DFT results

Nb2SrO6 (Pbcn) was studied in r²SCAN, where its volume equals 13.5 A^3/atom. In the lab, Nb2SrO6 (P21/c) shows a volume of 13.18 Å³/atom (diffraction).

CaIrO3-type ZnNaF3 was studied in r²SCAN, where its density equals 4.28 g cm⁻³, its energy above the convex hull of competing phases equals 13 meV per atom and its cohesion energy equals 3.79 eV per atom.

Ag5H2F12 (C2/m) was studied in r²SCAN (remark: the magnetic order is undecided), where its largest atomic magnetic moment equals 0.53 μB.

Within r²SCAN+rVV10, K3BAs2 (C2/c) is found to have a formation energy from the elements of -0.50 eV per atom.

FeMnS2 (I-42d) was studied in r²SCAN, where its largest atomic magnetic moment equals 4.07 μB, its μ_0M_s equals 0.15 T and its energy gain of the FM state over the most stable alternative spin configuration equals -243.5 meV per magnetic atom.

Within r²SCAN, FeMnSiN3 (P21) is found to have a largest atomic magnetic moment of 3.59 μB and a μ_0M_s of 0.00 T.

Within r²SCAN, InFe3BaO7 (P312) is found to have a formation energy from the elements of -1.99 eV per atom.

Within r²SCAN+rVV10, CoCl2·2H2O (C2/m) is found to have a net spin moment of 0.00 Bohr magnetons per atom. Experiment gives it a saturation moment per atom of 0.3333 μB (in a saturating field, 4 K, magnetization).